Hf2S3O (P21, no. 4) | HSE06@PBE | calculated band gap 2.29 eV
ScInN2 (P4/mmm), -0.5% uniaxial strain along [001] | PET-MAD-S 1.6 (machine-learned potential) | lowest q = 0 optical phonon frequency ν_opt (minus sign if imaginary) 169.4 cm⁻¹
BaS2 (I4/mmm) | PBE+D3 | mean atomic volume 28.9 Å^3/atom [lab value: BaS2 (C2/c): volume = 29.04 Å³/atom (diffraction)]
3R β-In2Se3 | LDA (VWN) | electronic density of states near the Fermi level (within about 0.2 eV) 0.092 states/eV per atom
ordered ZnS0.5Se0.5 (P3m1, no. 156), uniaxial strain ∥ [11-20]: +4.5%, transverse dimensions constant | MACE-MPA-0 (machine-learned potential) | strain energy Es 13.12 meV atom⁻¹ | uniaxial stress (tension positive) 4.065 GPa
SrCd2PAs (P4mm) | r2SCAN | calculated band gap 1.09 eV
AlYN2 (P-6m2, no. 187) | LDA | bulk modulus B 162 GPa
BaH2 (Fm-3m, no. 225) | LDA | average high-frequency dielectric constant 4.053
AgLi2HF2 (P-3m1, no. 164), -2.25% biaxial strain parallel to (0001) | SevenNet-l3i5 (machine-learned potential) | strain energy Es 4.235 meV atom⁻¹ | mean biaxial stress (tension positive) -2.977 GPa
InSbTe3 (Cm, no. 8), 0.5 GPa | PBEsol | mean atomic volume 35.3 Å^3/atom
ordered Cd0.5Mg0.5S0.5Se0.5 (P3m1, no. 156), +0.5% biaxial strain parallel to (11-20) | LDA | mean atomic volume 25.2 Å^3/atom
Au6Cs4S5 (P31m, no. 157), -1.5% [11-20] uniaxial strain | PBEsol | calculated band gap 2.22 eV
ordered W0.5Mo0.5O2 (P-6m2, no. 187), 4 GPa | rev-vdW-DF2 | lattice parameter along the a axis 2.812 Å | c-axis length 9.571 Å | mass per unit volume 8.708 g cm⁻³ | mean NN distance 2.037 Å | mean bond length between the O site and its 3 nearest neighbours 2.037 Å
ZnSnSSe, two-dimensional crystal | HSE06 | calculated minimum direct band gap 1.168 eV
ordered Ge0.625Si0.375 (P3m1, no. 156), +1% biaxial strain parallel to (0001) | Tersoff (force field) | strain energy Es 2.548 meV atom⁻¹ | mean biaxial stress (tension positive) 1.883 GPa
SnPbS2, two-dimensional crystal, in-plane εxx = εyy = +0.75% | PBE | mean NN distance 2.637 Å | geometric thickness (center to center of the outermost atoms) 2.809 Å | minimum first-shell distance around Sn 2.607 Å | longest Sn bond length in the first coordination shell 2.772 Å
ordered Si0.75Sn0.25 (P-4m2, no. 115), +0.8% biaxial strain parallel to (001) | GFN1-xTB (tight binding) | lowest q = 0 optical phonon frequency ν_opt (minus sign if imaginary) 74.71 cm⁻¹
CoRu (P3m1) | PBE (remark: doubtful) | mean atomic volume 12.5 Å^3/atom
rock-salt InN (Fm-3m), +1.6% uniaxial strain along [001] | GFN1-xTB (tight binding) | mean atomic volume 14.5 Å^3/atom [lab value: unstrained InN (P63mc): volume = 15.39 Å³/atom (diffraction)]
In3PAsSb (Cm, no. 8), +2.25% (001) biaxial strain, out-of-plane dimension fixed | HSE06 (remark: doubtful: the step to a band edge, which was taken from another method's bands, may not hold here) | calculated band gap 0.00 eV
CoPtAl2 (Fm-3m) | optB88-vdW | calculated band gap 0.00 eV
Co3LiC (Pm-3m, no. 221), FM | LDA | net magnetization 0.39 μ_B/atom
Ti2ZrBa3O9 (Cmmm, no. 65), uniaxial strain ∥ [100]: +1.6%, transverse dimensions constant | rigid-ion Morse (force field) | strain energy Es 3.194 meV atom⁻¹ | uniaxial stress (tension positive) 4.666 GPa
ScInAl2N4 (P3m1) | PBE | lowest q = 0 optical phonon frequency ν_opt (minus sign if imaginary) 84.02 cm⁻¹ | average high-frequency dielectric constant 5.942 | directionally averaged long-wavelength refractive index 2.438